Computed values

* hexagonal NaBeP [P63/mmc, No. 194]: BEEF-vdW enthalpy of formation -0.48 eV/atom
* tetragonal Cu2Si [P4/nmm, No. 129]: DFT-PBEsol enthalpy of formation -0.02 eV/atom
* CdZn2O3 [P31m]: DFT-r2SCAN enthalpy of formation -1.45 eV/atom
* hexagonal BaCdOSe [P63mc, No. 186]: DFT-r2SCAN enthalpy of formation -1.89 eV/atom
* tetragonal ZrTiPd [P4/mmm, No. 123]: r2SCAN+SOC enthalpy of formation -0.46 eV/atom
* monoclinic BiSb3S4Se2 [Cm, No. 8]: optPBE-vdW enthalpy of formation -0.37 eV/atom
* cubic ZrAuCuSn [F-43m, No. 216]: DFT-HSE06 enthalpy of formation -0.23 eV/atom
* rhombohedral KNbO3 [R3m, No. 160]: DFT-HSE06 enthalpy of formation -2.60 eV/atom; vs experiment: KNbO3 (orthorhombic perovskite, Amm2): formation enthalpy -1336 kJ/mol (powder, 298 K, oxide melt solution calorimetry with thermochemical cycle)
* NbSn2PtS8 [P2/m]: DFT-r2SCAN (remark: doubtful: it includes the strain energy of another functional's geometry) enthalpy of formation -0.59 eV/atom
* cubic Y4Pd3PtBi4 [P-43m, No. 215]: DFT-PBEsol enthalpy of formation -1.00 eV/atom
* hexagonal TiMoAl [P63/mmc, No. 194]: DFT-PBEsol enthalpy of formation -0.27 eV/atom
* InAlB2P4 [Pmm2]: DFT-HSE06 (remark: doubtful: it includes the strain energy of another functional's geometry) enthalpy of formation -0.15 eV/atom
* trigonal Ba3Bi2 [P-3m1, No. 164]: DFT-HSE06 enthalpy of formation -1.10 eV/atom
* CsRbLi2Te2 [P4mm]: DFT-r2SCAN enthalpy of formation -1.26 eV/atom
* ZrHfNb2N4 [P3m1]: DFT-r2SCAN enthalpy of formation -1.56 eV/atom
* orthorhombic LaLu3Se4F4 [Imm2, No. 44]: r2SCAN+D3(BJ)-ATM enthalpy of formation -3.11 eV/atom
* rhombohedral AlGeS [R-3m, No. 166]: r2SCAN+D3(BJ) enthalpy of formation -0.69 eV/atom
* WNbSiGe [Pmm2]: DFT-HSE06 (remark: doubtful: it includes the strain energy of another functional's geometry) enthalpy of formation -0.11 eV/atom
* TiNbCuAl5 [P4/mmm]: DFT (LDA) (remark: doubtful: it includes the strain energy of another functional's geometry) enthalpy of formation -0.27 eV/atom
* trigonal Ta3VN2 [P3m1, No. 156]: WC (remark: doubtful: it includes the strain energy of another functional's geometry) enthalpy of formation -0.94 eV/atom
* trigonal CuGaSe2 [P3m1, No. 156]: DFT-r2SCAN enthalpy of formation -0.48 eV/atom; vs experiment: CuGaSe2 (I-42d): formation enthalpy -316.6 kJ/mol, or -0.8203 eV/atom
* monoclinic Mg4AsPN6 [Cm, No. 8]: PET-OMAD-S (machine-learned potential) enthalpy of formation -0.80 eV/atom
* tetragonal Y4ZnSi3 [P4/mmm, No. 123]: rev-vdW-DF2 (remark: doubtful: it includes the strain energy of another functional's geometry) enthalpy of formation -0.50 eV/atom
* Zr4Ta4AgAu3 [I4mm]: r2SCAN+D3(BJ)-ATM enthalpy of formation -0.28 eV/atom